Calculated properties

SnGeS2Se2 (space group Pm) | MACE-MPA-0+D3(BJ) (machine-learned potential) (remark: without LO-TO splitting) | top zone-centre optical mode: 316 cm-1
Hf₂S₆Zr (space group C2/m, #12) | PET-OMat-S+D3(BJ) (machine-learned potential) (remark: without LO-TO splitting) | top zone-centre optical mode: 337 cm-1
IrO₄Pt (space group Cmmm, #65) | MACE-MPA-0 (machine-learned potential) (remark: without LO-TO splitting) | top zone-centre optical mode: 630 cm-1
IrPd2 (space group Cmmm) | PET-OMat-S (machine-learned potential) (remark: without LO-TO splitting) | top zone-centre optical mode: 212 cm-1
BiSb₃Se₂Te₄ (space group Cm, #8) | PBEsol (remark: without LO-TO splitting) | top zone-centre optical mode: 174 cm-1
GeSb₂SnTe₅ (space group Cm, #8) | PBE (remark: without LO-TO splitting) | top zone-centre optical mode: 139 cm-1
InN₅Sc₄ (space group I4/mmm, #139) | PET-OMat-S (machine-learned potential) (remark: without LO-TO splitting) | top zone-centre optical mode: 614 cm-1
Cd₂Se₂Te₃Zn₃ (space group R3m, #160) | MACE-MPA-0 (machine-learned potential) (remark: without LO-TO splitting) | top zone-centre optical mode: 210 cm-1
CoGeNiSi (space group P2₁, #4) | MACE-MPA-0 (machine-learned potential) (remark: without LO-TO splitting) | top zone-centre optical mode: 364 cm-1
CrPtTe₄ (space group P3̄m1, #164) | PBEsol (remark: without LO-TO splitting) | top zone-centre optical mode: 224 cm-1
PdPtW (space group Imm2, #44) | PBEsol (remark: without LO-TO splitting) | top zone-centre optical mode: 217 cm-1
CMoTi (space group P3m1, #156) | PBE (remark: without LO-TO splitting) | top zone-centre optical mode: 647 cm-1
CaClMoS₂ (space group I4̄m2, #119) | PET-OMat-S (machine-learned potential) (remark: without LO-TO splitting) | top zone-centre optical mode: 392 cm-1
TiSiC2 (space group P63mc) | PBE (remark: without LO-TO splitting) | top zone-centre optical mode: 781 cm-1
CN₃Ti₈ (space group Cmmm, #65) | PET-OMat-S (machine-learned potential) (remark: without LO-TO splitting) | top zone-centre optical mode: 665 cm-1
Ge₅P₆Si (space group Cm, #8) | PET-OMat-S+D3(BJ) (machine-learned potential) (remark: without LO-TO splitting) | top zone-centre optical mode: 472 cm-1
Ir₄Pd (space group C2/m, #12) | PET-OMat-S (machine-learned potential) (remark: without LO-TO splitting) | top zone-centre optical mode: 200 cm-1
CdPbTe₂ (space group R3̄m, #166) | PBE (remark: without LO-TO splitting) | top zone-centre optical mode: 107 cm-1
NiPtSi (space group P3m1, #156) | PBE (remark: without LO-TO splitting) | top zone-centre optical mode: 369 cm-1
MoN₂Zr (space group P6̄m2, #187) | PBE (remark: without LO-TO splitting) | top zone-centre optical mode: 524 cm-1
LaTaN2F2 (space group Cmc21) | SevenNet-l3i5 (machine-learned potential) (remark: without LO-TO splitting) | top zone-centre optical mode: 772 cm-1
magnesium metasilicate (space group C2/m, #12) | rigid-ion Morse (force field) (remark: without LO-TO splitting) | top zone-centre optical mode: 983 cm-1; vs lab value: MgSiO3 (R-3): highest zone-centre phonon = 802 cm⁻¹ (powder, 293 K, Raman spectroscopy)
AlN₂W (space group P3m1, #156) | PBEsol (remark: without LO-TO splitting) | top zone-centre optical mode: 771 cm-1
FeNiPd (space group Imm2, #44) | MACE-MPA-0 (machine-learned potential) (remark: without LO-TO splitting) | top zone-centre optical mode: 209 cm-1